DFT results

compound; symmetry; system; theory; remark; result; lab value
cubic Ru5Rh3; Im-3m, no. 229; -; GGA-PBEsol; -; energy of formation 0.58 eV/atom; -
trigonal WTiSiC3; P3m1, no. 156; -; GGA-PBEsol; -; volume 11.9 Å³/atom; -
rhombohedral ordered Hf1.5Zr0.5C; R-3m, no. 166; -; PET-MAD-S 1.6 (machine-learned potential); -; volume 16.7 Å³/atom; -
HfNbInC; P-3m1; -; MACE-MPA-0 (machine-learned potential); -; bulk modulus 153 GPa; -
rhombohedral Co4Al3Si; R3, no. 146; under +5.4% shear between [1-100] and [0001]; GGA-PBEsol; -; "density of states within about 0.2 eV of the Fermi level 0.822 states/eV per atom; energy relative to the unstrained cell 9.819 meV/atom; shear stress 5.052 GPa"; -
monoclinic ZrTaSn2Te8; P2/m, no. 10; -; DFT-LDA; -; density of states within about 0.4 eV of the Fermi level 0.496 states/eV per atom; -
In2AlBN4; R3m; -; r²SCAN; -; volume 11.8 Å³/atom; -
trigonal Lu2C; P-3m1, no. 164; at the lattice parameters of Sc2C; MS2; -; "density of states within about 0.2 eV of the Fermi level 0.678 states/eV per atom; mean Fermi velocity 2.305 10⁵ m/s"; -
rhombohedral SrPbH6; R-3, no. 148; -; PBEsol+D3(BJ); -; calculated band gap 0.00 eV; -
KHI2; R-3m; -; AM05; -; energy of formation -0.81 eV/atom; -
rhombohedral MgGa2HfO6; R3, no. 146; -; GGA-PBEsol; -; volume 10.5 Å³/atom; -
Co6AgCu; C2/m; -; SevenNet-0 (machine-learned potential); -; volume 11.9 Å³/atom; -
rhombohedral Mn3GaVSe8; R3m, no. 160; -; r²SCAN; doubtful; "density of states within about 0.4 eV of the Fermi level 0.290 states/eV per atom; spin polarisation near the Fermi level 39.68 %; largest spin moment on one atom 3.005 μB"; -
orthorhombic KAg2AsO4; I222, no. 23; -; GGA-PBEsol; -; "lattice constant a 5.856 Å; lattice constant b 5.899 Å; lattice constant c 7.043 Å; density 5.375 g/cm³; mean distance to the nearest neighbour 2.000 Å"; -
ScSeS; P-1; -; GGA-PBEsol; -; volume 20.1 Å³/atom; -
tetragonal Sc2NbVO8; I-4m2, no. 119; -; HSE; -; calculated smallest direct gap 4.666 eV; -
trigonal VMo3S7Te; P3m1, no. 156; -; r2SCAN+D3(BJ); -; "density 5.162 g/cm³; mean distance to the nearest neighbour 2.418 Å; lattice constant a 3.215 Å; lattice constant c 24.84 Å; mean distance from the V site to its 6 nearest neighbours 2.364 Å"; -
monoclinic C4H4FN3O; P2_1/c, no. 14; at p = 2 GPa; DD-r2SCANH; -; calculated smallest direct gap 6.119 eV; -
rhombohedral Sc3S2; R-3m, no. 166; -1.5% biaxial strain parallel to (10-10); GGA-PBEsol; -; "density of states within about 0.2 eV of the Fermi level 0.935 states/eV per atom; energy relative to the unstrained cell 4.651 meV/atom; mean in-plane stress, positive in tension -2.558 GPa"; -
orthorhombic Hf3InP; Cmcm, no. 63; -; MACE-MPA-0 (machine-learned potential); -; volume 20.7 Å³/atom; -
monoclinic C22H18B2; P2_1/c, no. 14; at p = 2 GPa; PET-OMat-S+D3(BJ) (machine-learned potential); doubtful: it relaxed to a cell whose proportions differ from the given one's by over 8%; volume 7.9 Å³/atom; C22H18B2 (P21/c) at ambient pressure: volume = 9.31 Å³/atom (108 K, diffraction)
trigonal Pt5SSe8Te; P3m1, no. 156; -; MN12-SX; doubtful; calculated band gap 0.21 eV; -
tetragonal Ti5Co4Pt; P4/mmm, no. 123; -; GGA-PBEsol; -; volume 13.2 Å³/atom; -
monoclinic ZrTa2Mo2C5; C2/m, no. 12; -; r²SCAN; -; volume 11.3 Å³/atom; -
triclinic C51H33Cl3O4S4; P1, no. 1; -; HSE06+D3; -; longest distance from C to its first shell of neighbours 1.537 Å; -
triclinic AlPS2Se2; P1, no. 1; -; r²SCAN; -; "hole mass (harmonic mean over directions) 0.956 m_e; shear modulus (Hill average) 16.27 GPa; Young's modulus (Hill average) 39.88 GPa; Poisson's ratio (Hill average) 0.226; longitudinal speed of sound in a polycrystal 3.837 km/s"; -
tetragonal ZrNb2N; P4/nmm, no. 129; -; GGA-PBEsol; -; volume 15.0 Å³/atom; -
monoclinic AgZnBi; C2/m, no. 12; -1.2% biaxial strain parallel to (010); HSE; -; calculated band gap 0.00 eV; -
hexagonal UPdSn; P6/mmm, no. 191; -; PET-OMat-S (machine-learned potential); without LO-TO splitting; top optical phonon 160 cm-1; -
tetragonal Pb3CdSe4; P4/mmm, no. 123; -4.5% strain applied along the [110] axis; r²SCAN; -; "density of states within about 0.2 eV of the Fermi level 0.019 states/eV per atom; energy relative to the unstrained cell 25.50 meV/atom; uniaxial stress, positive in tension -6.967 GPa"; -
orthorhombic Zr3Pt2NiSi3; Imm2, no. 44; -; SCAN; -; hole mass (harmonic mean over directions) 1.230 m_e; -
B5N3PAs; Imm2; -; PET-MAD-S 1.6 (machine-learned potential); -; elastic Debye temperature 1096 K; -